Compound, Symmetry, Case, Functional, Remark, Calculated band gap [eV], expt.
wurtzite-derived Mg2N3P, -, "ε_[001] = +0.5%, uniaxial", SCAN+rVV10, -, 4.33, "unstrained Mg2N3P (Cmc21): optical gap 5.0 eV (at an unstated temperature, by diffuse reflectance spectroscopy)"
Cr4Se5S3, Cm, -, HSE06 hybrid DFT, "doubtful: a missing or small moment may come from starting with too little spin, or none", 0.74, -
wolframite-type O4ScTa, P2/c, "(010) biaxial strain, ε = +1.5%", HSE12s, -, 6.03, -
Nb2WAlC2, P63mc, -, GGA-PBEsol, -, 0.00, -
V2Fe intermetallic, P-3m1, fixed V2Ru cell, GGA-PBEsol, -, 0.00, -
Cd3MgS3Te, R3m, -, LC-ωPBE, -, 6.75, -
S6Se2Sn3Zr, R-3m, fixed TiSn3S6Se2 cell, LC-ωPBE+SOC, -, 5.61, -
AlOPS3, P1, -, r2SCAN meta-GGA, -, 3.43, -